compound & space group & case & experiment & theory & remark & result \\
\hline
Sn4S2SeTe & Pm, no. 6 & -0.5% (100) biaxial strain & - & GLLB-SC & - & hole effective mass (harmonic mean over directions) 0.387 m_0 \\
RuIrSi4 & P4/mmm, no. 123 & - & - & PET-OMat-S (machine-learned potential) & - & heat of formation -0.4 eV/atom \\
C54 TiSi2 & Fddd & - & a = 4.8, b = 8.27, c = 8.55 Å (quoted from Rosenkranz and Frommeyer, on the paper's own axes), density = 4.13 g/cm³ (pycnometry) & DFT (r2SCAN) & - & a-axis lattice constant 4.784 angstrom; b-axis lattice constant 8.237 angstrom; c lattice constant 8.518 angstrom; crystal density 4.117 g/cm³; mean NN distance 2.528 angstrom; d_min(Ti–first shell) 2.546 angstrom \\
AuSbF4 & Cmmm & - & - & PET-MAD-S 1.6+D3(BJ) (machine-learned potential) & without LO-TO splitting & highest optical phonon frequency at Γ 430 cm⁻¹ \\
CrNbSe4 & - & two-dimensional structure, -1.2% in-plane biaxial strain & - & revPBE & doubtful & E_strain 1.901 meV atom⁻¹; mean in-plane 2D stress (positive = tensile) -0.717 N/m \\
Pt3Ni3Sn2 & P-4m2, no. 115 & with the lattice vectors of Pt3Ni3Pb2 & - & DFT (r2SCAN) & - & computed E_g 0.0 eV \\
wurtzite SiGe & P63mc, no. 186 & +2.4% (10-10) biaxial strain & - & DFT-PBE & - & minimum optical phonon frequency ω_min at the Γ point (imaginary modes negative) 75.91 cm⁻¹ \\
ScCuSTe & Pmm2, no. 25 & - & - & PET-OMat-S (machine-learned potential) & - & heat of formation -0.9 eV/atom \\
Sn4SSe7 & P3m1, no. 156 & - & - & rev-vdW-DF2 & doubtful: the gap is so narrow that the bands may be inverted & conduction-band effective mass 0.27 m_0 \\
B2 AuMg & Pm-3m & +2.4% uniaxial strain along [001] & unstrained AuMg (Pm-3m): volume = 17.48 Å³/atom (diffraction) & PET-OMat-S (machine-learned potential) & - & mean atomic volume 18 Å^3/atom \\
Mo2SeTe3 & P3m1, no. 156 & - & - & PBE+D3(BJ) & - & a-axis lattice constant 3.441 angstrom; c lattice constant 13.45 angstrom; crystal density 7.870 g/cm³; mean NN distance 2.657 angstrom; d_min(Te–first shell) 2.705 angstrom; distance from Te to its farthest first-shell neighbor 2.717 angstrom \\
cubic Laves phase LaAl2 & Fd-3m, no. 227 & P = 3 GPa & - & PET-OMAD-S (machine-learned potential) & - & mean atomic volume 21 Å^3/atom \\
SrMgSi & P4/nmm & - & - & PET-OMAD-S (machine-learned potential) & without LO-TO splitting & highest optical phonon frequency at Γ 293 cm⁻¹ \\
HfZrPd2Al2 & P-62m, no. 189 & with the lattice vectors of HfZrNi2Al2 & - & DFT-PBE & - & electronic DOS in a window of about ±0.4 eV centered on the Fermi energy 0.464 states/eV per atom \\
VNb2WC4 & Pmm2, no. 25 & - & - & DFT (LDA) & - & electronic DOS in a window of about ±0.2 eV centered on the Fermi energy 0.677 states/eV per atom \\
CdI2-type PtSe2 & - & uniaxial strain ∥ [1-100]: -1.2% & - & r²SCAN+D3(BJ)-ATM & doubtful: it relaxed to a cell whose proportions differ from the given one's by over 8% & computed minimum direct band gap 0.541 eV \\
Sn4Ge2Se3Te3 & P2/m, no. 10 & P = 2 GPa & - & DFT (r2SCAN) & - & a-axis lattice constant 7.336 angstrom; b-axis lattice constant 4.238 angstrom; c lattice constant 10.43 angstrom; crystal density 6.349 g/cm³; mean NN distance 2.974 angstrom; d_min(Te–first shell) 2.902 angstrom \\
Cd5ZnTe6 & P3m1 & +1.5% biaxial strain in the (11-20) plane & - & DFT (LDA) & - & mean atomic volume 33 Å^3/atom \\
Nb3CN2 & C2/m, no. 12 & uniaxial strain ∥ [001]: +1.2% & - & DFT (r2SCAN) & - & a-axis lattice constant 16.30 angstrom; b-axis lattice constant 3.119 angstrom; c lattice constant 5.512 angstrom; crystal density 8.025 g/cm³; mean NN distance 2.190 angstrom; d_min(C–first shell) 2.171 angstrom \\
Pb2HfTiO6 & Pmm2, no. 25 & -1% (001) biaxial strain & - & SevenNet-l3i5 (machine-learned potential) & - & E_strain 1.382 meV atom⁻¹; avg. in-plane stress (+ = tension) -1.470 GPa \\
Mo3InTe3 & P63/m, no. 176 & uniaxial strain ∥ [11-20]: -1% & unstrained Mo3InTe3 (Tl2Mo6Se6 type, P63/m): a = 9.326, c = 4.59 Å (powder, X-ray diffraction) & DFT-PBE & - & c lattice constant 4.608 angstrom; crystal density 7.083 g/cm³; mean NN distance 2.863 angstrom; d_min(Mo–first shell) 2.652 angstrom; distance from Mo to its farthest first-shell neighbor 2.889 angstrom; mean strain normal to the load axis 0.228 % \\
LaFe2P2 & I4/mmm & - & - & DFT-PBEsol & - & electronic DOS in a window of about ±0.2 eV centered on the Fermi energy 0.695 states/eV per atom; Drude plasma energy ħω_p averaged over directions 4.057 eV; bare in-plane plasma frequency ω_p,ab 3.552 eV; Drude plasma energy ħω_p along the c axis 4.914 eV; direction-averaged ρλ 11.29 10⁻¹⁶ Ω m²; ρλ figure of merit for basal-plane transport 14.46 10⁻¹⁶ Ω m² \\
PbTi2SnO6 & P4/mmm, no. 123 & - & - & DFT (r2SCAN) & - & hole effective mass (harmonic mean over directions) 0.429 m_0 \\
CrV2C2 & P4/mbm, no. 127 & - & - & DFT-PBE & - & total magnetic moment per atom 0.0 μB/atom \\
TaVO5 & Pm & on the lattice of TaNbO5 & - & hybrid DFT (HSE06) & - & computed minimum direct band gap 1.867 eV \\
zinc blende ZnS & F-43m, no. 216 & - & electron mass = 0.3 m_e (zincblende, 298 K) & DFT-PBE & doubtful & conduction-band effective mass 0.17 m_0 \\
EuPbTe2 & R-3m, no. 166 & uniaxial strain ∥ [0001]: +0.8% & - & PET-OMat-S (machine-learned potential) & - & E_strain 0.233 meV atom⁻¹; σ (uniaxial, tension positive) 0.260 GPa \\
CsH2AsO4 & P21, no. 4 & - & CsH2AsO4 (I-42d): density = 3.53 g/cm³ (single crystal) & DFT-PBE & - & crystal density 3.335 g/cm³; mean NN distance 1.506 angstrom; a-axis lattice constant 5.092 angstrom; b-axis lattice constant 6.745 angstrom; c lattice constant 8.247 angstrom; angle between the a and c axes of the conventional cell 105.7 degrees \\
PtSSe & - & two-dimensional structure, +4.8% in-plane biaxial strain & - & CHGNet 0.3.0 (machine-learned potential) & - & E_strain 23.33 meV atom⁻¹; mean in-plane 2D stress (positive = tensile) 2.172 N/m \\
Sr2OsGeO6 & Fm-3m, no. 225 & - & - & DFT-PBE & - & crystal density 7.334 g/cm³; mean NN distance 2.094 angstrom; a-axis lattice constant 7.850 angstrom; mean bond length between the Os site and its 6 nearest neighbours 2.015 angstrom \\
Tl6SiGeF14 & Cmmm, no. 65 & +2.4% (100) biaxial strain & - & PET-OMat-S (machine-learned potential) & - & mean atomic volume 19 Å^3/atom \\
B1 MgS & - & +2% (001) biaxial strain & - & GW (G₀W₀@PBEsol) & - & computed E_g 4.0 eV \\